{"compound": "Ti2Pt2Se5Te3", "space_group": "No. 156", "method": "LDA", "calculated band gap [eV]": 0.00}
{"compound": "TiPd3Si5", "space_group": "No. 44", "method": "mBEEF", "calculated band gap [eV]": 0.00}
{"compound": "fluorite-type germanium(IV) oxide", "measured": "GeO2 (rutile, P42/mnm): band gap 4.68 eV (10 K, optical absorption)", "method": "LDA", "calculated band gap [eV]": 0.00}
{"compound": "PtCuF4", "space_group": "No. 12", "system": "at the lattice parameters of PtAgF4", "method": "PBEsol", "calculated band gap [eV]": 0.00}
{"compound": "Sc2Si4O11", "space_group": "No. 2", "system": "pressure: 1.5 GPa", "method": "evGW0@r2SCAN", "calculated band gap [eV]": 7.57}
{"compound": "Sc4GeAsTe2", "space_group": "No. 10", "method": "PBEsol", "calculated band gap [eV]": 0.00}
{"compound": "BaAs", "space_group": "No. 194", "method": "HSE06", "calculated band gap [eV]": 0.00}
{"compound": "Be4Zn2Se5Te", "space_group": "P3m1", "system": "+1% biaxial strain in the (0001) plane, other dimensions held", "method": "HSE06", "calculated band gap [eV]": 2.83}